PtCoGeSi [Pmc21], -1.5% strain applied along the [100] axis by DFT (PBE) -> lattice constant a 3.424 Å, lattice constant b 6.159 Å, lattice constant c 5.409 Å, density 10.33 g/cm³, mean distance to the nearest neighbour 2.332 Å, shortest distance from Ge to its first shell of neighbours 2.357 Å
AgZn [P4/mmm], started as Cmmm by revPBE+D3(BJ) -> formation energy -0.07 eV per atom [measured: AgZn (β-brass (B2), Pm-3m): formation enthalpy = -6.27 kJ/mol (298 K)]
YZr2Ni3Al3 intermetallic [Cm] by DFT (LDA) (remark: doubtful: it includes the strain energy of another functional's geometry) -> energy relative to the Amm2 order -6.830 meV/atom
KNaGeF6 [F-43m] by PET-MAD-S 1.6+D3(BJ) (machine-learned potential) -> volume 14.5 Å³ per atom
hafnium tantalum niobium carbide HfTa3NbC5 [I4mm], (100)-plane biaxial strain: -1.5% by DFT (PBEsol) -> lattice constant c 22.01 Å, density 13.25 g/cm³, mean distance to the nearest neighbour 2.190 Å, shortest distance from Ta to its first shell of neighbours 2.170 Å, longest distance from Ta to its first shell of neighbours 2.232 Å, strain normal to the (100) plane 0.942 %
HfTaNi6 intermetallic [P-6m2] by DFT (PBEsol) -> density 12.19 g/cm³, mean distance to the nearest neighbour 2.493 Å, lattice constant a 5.131 Å, lattice constant c 4.252 Å, mean distance from the Ta site to its 12 nearest neighbours 2.590 Å
hafnium oxide Hf8O13 [R-3], (10-10)-plane biaxial strain: -1.6% by DFT (PBE) (remark: doubtful) -> mean electron effective mass 0.58 electron masses
ordered AlSe0.75S0.25 [P3m1], (0001)-plane biaxial strain: +1.5% by HSE06@PBE -> computed band gap 1.84 eV
lanthanum titanium gallium oxide La2TiGaO6 [P4/mmm] by DFT (PBEsol) -> density of states within about 0.2 eV of the Fermi level 0.341 states/eV per atom, spin polarisation near the Fermi level 39.10 %, largest spin moment on one atom 0.282 μB
ordered Cd0.5Zn0.5S [P3m1] by DFT (LDA) -> volume 21.5 Å³ per atom
rutile TiO2 [P42/mnm], -0.5% biaxial strain in the (001) plane by revPBE -> lowest optical phonon at the zone centre (negative if imaginary) -132.8 cm⁻¹, mean electronic relative permittivity 7.850, long-wavelength refractive index (mean over directions) 2.802 [measured: unstrained TiO2 (P42/mnm): electronic permittivity = 6.34 (average over crystal directions); unstrained TiO2 (rutile, P42/mnm): refractive index = 2.72 (average)]
niobium tungsten selenide NbWSe4, ultrathin sheet by vdW-DF -> computed band gap 0.00 eV
ordered IrPtGe0.5Si1.5 [Pm] by DFT (PBEsol) -> density of states within about 0.2 eV of the Fermi level 0.138 states/eV per atom
AlBP2 [R3m] by MS2 -> computed band gap 0.98 eV
ScGaGeSiO7 [P1], (001)-plane biaxial strain: -2% by hybrid DFT (HSE06) -> computed smallest direct gap 5.935 eV
cubic SrTiO3, (111)-plane biaxial strain: -1% by DFT (LDA) -> energy relative to the unstrained cell 3.019 meV/atom, mean in-plane stress, positive in tension -4.085 GPa
ordered YIn0.5Ga0.5O3 [P-6m2], under 1.5 GPa by GW (G₀W₀@PBEsol) -> computed smallest direct gap 3.976 eV
CuAu-ordered InGaP2 [P-4m2] by GFN1-xTB (tight binding) -> shear modulus (Hill average) 32.92 GPa, Young's modulus (Hill average) 85.74 GPa, elastic constant C11 122.8 GPa, elastic constant C12 36.38 GPa, elastic constant C13 57.21 GPa, elastic constant C33 102.8 GPa
yttrium niobium oxide YNbO4 [P21], +2.25% strain applied along the [001] axis by HSE06@PBE -> computed smallest direct gap 5.020 eV [measured: unstrained YNbO4 (monoclinic fergusonite, C2/c): band gap = 4.56 eV (powder, 300 K, diffuse reflectance)]
nickel zinc indium antimonide NiZnInSb [P3m1], (0001)-plane biaxial strain: +1% by DFT (PBEsol) -> volume 19.4 Å³ per atom
GeSi2 [P-3m1], (0001)-plane biaxial strain: -2% by DFT (PBEsol) -> volume 20.2 Å³ per atom
Nb3MoS7Se [P3m1] by PBE+D3(BJ) -> volume 18.6 Å³ per atom
K2Sb2Al2O7 [P-3m1] by PBE+D3 -> volume 17.9 Å³ per atom [measured: volume = 17.00 Å³/atom (293 K, diffraction)]
sodium mercury antimonide NaHgSb [P63/mmc] by DFT (PBEsol) (remark: doubtful) -> elastic constant C44 6.33 GPa, Poisson's ratio (Hill average) 0.293, longitudinal speed of sound in a polycrystal 2.589 km/s, transverse speed of sound in a polycrystal 1.399 km/s, elastic Debye temperature 152.2 K
ZrSiS [P4/nmm] by DFT (LDA) -> bulk modulus 150 GPa [measured: bulk modulus = 141 GPa (tetragonal PbFCl-type, high-pressure synchrotron XRD)]
LiBS2 [P3m1], -2% uniaxial strain along [0001] by DFT (LDA) -> static dielectric constant 11.7
lead aluminum tantalum oxide Pb2AlTaO6 [P4/mmm], under 8 GPa by DFT (PBE) -> volume 12.1 Å³ per atom
sodium gold oxide NaAuO2 [P-1], in the NaMnO2 lattice by PW91 -> mean electron effective mass 0.67 electron masses
SnSeO4 [Pnma] by DFT (PBEsol) -> hole mass (harmonic mean over directions) 1.280 m_e, shear modulus (Hill average) 11.02 GPa, Young's modulus (Hill average) 28.27 GPa, Poisson's ratio (Hill average) 0.283, longitudinal speed of sound in a polycrystal 2.789 km/s
lead aluminum telluride PbAl2Te4 [I422] by PET-OMat-S (machine-learned potential) -> formation energy -0.42 eV per atom
Sn2CGe [R3m], (10-10)-plane biaxial strain: -1.5%, cell clamped out of plane by DFT (LDA) -> computed band gap 0.00 eV
In2AlP2As [P3m1] by MACE-MPA-0+D3(BJ) (machine-learned potential) -> elastic constant C44 24.99 GPa, Poisson's ratio (Hill average) 0.324, Vickers hardness (empirical estimate) 4.496 GPa, longitudinal speed of sound in a polycrystal 5.077 km/s, transverse speed of sound in a polycrystal 2.592 km/s, elastic Debye temperature 297.4 K